Computed values

Crystal; Space group; Case; Method; Calculated band gap [eV]; experiment
Ti4RuPd; P4/mmm, tetragonal; (101) facet, 8.7 Å thin film; r²SCAN; 0.00; -
NbW3; Fm-3m; (110) surface, 6.7 Å film; HSE12s+SOC; 0.00; -
elemental tin; Pa-3, cubic; (110) facet, 4.2 Å thin film; PBEsol; 0.00; bulk Sn (Fd-3m): band gap 0 eV (at an unstated temperature)
HfZrS2Se2; Cm, monoclinic; freestanding sheet, 1 monolayer; GLLB-SC; 1.70; -